First-principles data

Within r2SCAN, Ca2Ti6O11N2 in Cm is found to have an elastic constant (C46) of 15.4 GPa.

Within r2SCAN, Zr4Ru5Ga in No. 123 (remark: metallic, and in good metals electrons carry most of the heat) is found to have a bulk over shear modulus of 2.15, a longitudinal sound speed of 5.80 km/s, a transverse sound speed of 3.11 km/s, a mean sound speed of 3.47 km/s, a Debye temperature of 405 K and a minimum lattice thermal conductivity of 1.0 W/(m K).

Zr3Rh4P4 in No. 71 was studied in r2SCAN, where its formation energy equals -1.19 eV/atom.

Within r²SCAN+rVV10, Ba12GaSi3S20 in No. 6 is found to have a mean Bader basin volume (Ba) of 26.3 Å³, a mean Bader basin volume (Ga) of 11.4 Å³, a mean Bader basin volume (Si) of 5.2 Å³ and a mean Bader basin volume (S) of 31.3 Å³.

Eu2SeBr2 in No. 164 was studied in r²SCAN+rVV10, where its electron effective mass equals 0.47 m_e.

Within r2SCAN, Ca2Os2Ge2C in No. 12 is found to have an interband ε2 (3 eV) of 14 and an interband ε2 (5 eV) of 7.8.

Within r2SCAN, Sc6Si2SbSe3 in No. 12 is found to have a bulk modulus of 78 GPa.

Mg3Pt2Si4 in No. 12 was studied in r2SCAN, where its formation energy equals -0.47 eV/atom.

Within r2SCAN, Au2Zn3 in No. 164 is found to have a states at Fermi level with spin-orbit coupling of 0.30 per eV per atom.

Na5CoH8 in No. 65 was studied in r2SCAN, where its electron mass (along b) equals 0.86 m_e, its electron mass (along c) equals 0.88 m_e and its electron mass (along a) equals 1.0 m_e.

Within r2SCAN, β1-NdMg3 is found to have a volume of 25.4 Å³/atom. Experiment gives it a volume of 25.23 Å³/atom (diffraction).

Rb2LaNb2O7Cl in No. 123 was studied in r2SCAN, where its elastic constant (C11) equals 185 GPa, its elastic constant (C12) equals 5.8 GPa, its elastic constant (C13) equals 31.7 GPa, its elastic constant (C33) equals 75.1 GPa, its elastic constant (C44) equals 13.1 GPa and its elastic constant (C66) equals 47.6 GPa.

Within r²SCAN+rVV10, C22H10Cl2F2O4 in No. 14 is found to have a nearest neighbours (C–H) of 1.08 Å, a nearest neighbours (C–O) of 1.20 Å, a nearest neighbours (C–F) of 1.34 Å, a nearest neighbours (C–C) of 1.38 Å and a nearest neighbours (C–Cl) of 1.84 Å.

YCo2As2 in No. 139 was studied in r2SCAN, where its mean interband ε2 from 800 to 2500 nm equals 23.

Within r2SCAN, Zr4IrCu3 in No. 166 is found to have a permittivity at 633 nm (ε1) of -6.7 and a permittivity at 633 nm (ε2) of 14.

guanine (C5H5N5O) in No. 14 was studied in r²SCAN+rVV10, where its electrons per atom (filled shells, N 2p) equals 3.6 and its band centre from the valence band top (filled shells, N 2p) equals -5.17 eV.